Crystal	Symmetry	Case	expt.	Method	Result
HgZnAs	F-43m	-	-	PET-OMat-S (machine-learned potential)	E_form 0.19 eV per atom
AlBNAs	R3m	uniaxially strained by -2% along [0001]	-	PBEsol	G_Hill 104.6 GPa; modulus of elasticity (Hill average) 258.3 GPa; C11 342.4 GPa; C12 74.98 GPa; C13 62.45 GPa
MoSi2-type Ti2Pd	-	-	volume 16.00 Å³/atom (diffraction)	PET-OMat-S (machine-learned potential)	cell volume per atom 16.2 Å3/atom
ZrWN	P3m1	with the lattice vectors of TiWN	-	WC	D(E) averaged from about 0.2 eV below to about 0.2 eV above E_F 0.310 states/eV per atom; Fermi velocity averaged over the Fermi surface 6.741 10⁵ m/s